CaCu5-type NdIr5: theory against experiment

Volume. Experiment gives 17.72 Å³/atom (diffraction). Calculations give 17.55 Å³/atom with DFT (r2SCAN).